DFT results

## PuAcK2S4 in P2/m, monoclinic
r2SCAN+rVV10 results
volume: 28.8 A^3/atom

## In4Hf3Mg in Pmna, orthorhombic
r2SCAN results
volume: 21.5 A^3/atom

## AgTi2N in Cmcm, orthorhombic
r2SCAN results
volume: 13.4 A^3/atom

## NpCeTl2Se4 in P2/m, monoclinic
r2SCAN+rVV10 results
volume: 30.5 A^3/atom

## C14H12N2O8 in P-1, triclinic
r2SCAN+rVV10 results
volume: 8.8 A^3/atom
measured: volume = 9.26 Å³/atom (180 K, diffraction)

## CaAl4Si2O12H2 in Cc, monoclinic
r2SCAN results
volume: 10.2 A^3/atom

## Rh12Fe3Mn in P4/mmm, tetragonal
r2SCAN results
volume: 13.6 A^3/atom

## ZrTi3 in Cmcm
r2SCAN results
volume: 18.9 A^3/atom

## Al3Ba7N2 in P2/m, monoclinic
r2SCAN results
volume: 34.2 A^3/atom

## ZnRhGd in Pnma, orthorhombic
r2SCAN results
volume: 18.9 A^3/atom

## Rh2MnNa2Se6 in C2/m, monoclinic
r2SCAN results
volume: 22.1 A^3/atom

## Ca(ClO4)2·4H2O in P-1
r2SCAN+rVV10 results
volume: 10.1 A^3/atom

## Mg17YBa in R3m, rhombohedral
r2SCAN results
volume: 25.2 A^3/atom

## NiMnBaP2 in I-4m2, tetragonal
r2SCAN results
volume: 19.4 A^3/atom

## ZnAuCu2 in P4/mmm, tetragonal
r2SCAN results
volume: 13.5 A^3/atom

## AlGa2Rh2NiHf3 in Amm2, orthorhombic
r2SCAN results
volume: 16.2 A^3/atom